Calculated properties

When MoV2C2 [R-3m] is calculated with TPSS, the volume is 10.7 Å3/atom.
We ran r2SCAN+D3(BJ) on Sc2YAl2N5 [R3m] and found that its volume is 10.6 Å3/atom.
We ran DFT-LDA on ordered Si0.5Ge0.25Sn0.25 [Fmm2] (uniaxially strained by +1.5% along [001]) and found that its volume is 25.2 Å3/atom.
We ran r2SCAN meta-GGA on MgHg2SSe2 [P3m1] and found that its volume is 21.9 Å3/atom.
We ran r2SCAN meta-GGA on Ge5C3 [R3m] and found that its volume is 15.3 Å3/atom.
When Ni2AuIn [P4/mmm] is calculated with DFT (PBEsol), the volume is 14.1 Å3/atom.
When SrPd4Ag [F-43m] is calculated with BLYP, the volume is 20.2 Å3/atom.
We ran TPSS on Bi2O2Te [I4/mmm] (+1.6% (001) biaxial strain) and found that its volume is 20.7 Å3/atom.
In experiments on BaFeO3 (R3m), the volume is 13.08 Å³/atom (293 K, diffraction). When BaFeO3 [Pm-3m] is calculated with PET-OMat-S (machine-learned potential), the volume is 13.1 Å3/atom.
We ran r2SCAN meta-GGA on CuCdAlS3 [Cm] (-2% (001) biaxial strain) and found that its volume is 20.1 Å3/atom.
We ran HSE12s on YZrSb [I4/mmm] and found that its volume is 25.3 Å3/atom.
When ScBi2O4Br [P4/mmm] is calculated with PET-MAD-S 1.6 (machine-learned potential), the volume is 16.4 Å3/atom.
We ran vdW-DF3-opt1 on CaMgBiH [P4/nmm] and found that its volume is 21.3 Å3/atom.
We ran optB88-vdW on Y3AuAl3Ge2 [P-62m] and found that its volume is 20.5 Å3/atom.
When HfMoSi [P-62m] is calculated with DFT (PBEsol), the volume is 16.1 Å3/atom.
We ran DFT (PBEsol) on Pt3IrSi2 [P-4m2] and found that its volume is 15.0 Å3/atom.
We ran r2SCAN meta-GGA on Zn2In [Cmcm] and found that its volume is 18.3 Å3/atom.
When YAg2Al [Fm-3m] is calculated with HSE06 hybrid DFT, the volume is 19.9 Å3/atom.
Experiment gives unstrained AlN (P63mc) a volume of 10.43 Å³/atom (diffraction). When w-AlN (uniaxially strained by +1% along [0001]) is calculated with DFT (PBEsol), the volume is 10.5 Å3/atom.
We ran GAM on V2Sn [I4/mmm] (+1% (100) biaxial strain) and found that its volume is 16.0 Å3/atom.
We ran MACE-MPA-0 (machine-learned potential) on Ba3ZnO4 [Cmmm] and found that its volume is 20.1 Å3/atom.
When ordered In0.6Al0.4P0.6As0.4 [R3m] is calculated with PET-OMat-S (machine-learned potential), the volume is 25.2 Å3/atom.
We ran r2SCAN meta-GGA on WRu3Si4 [R3] and found that its volume is 13.3 Å3/atom.
When Ga3SbN2 [Cmc21] is calculated with r2SCAN meta-GGA, the volume is 15.6 Å3/atom.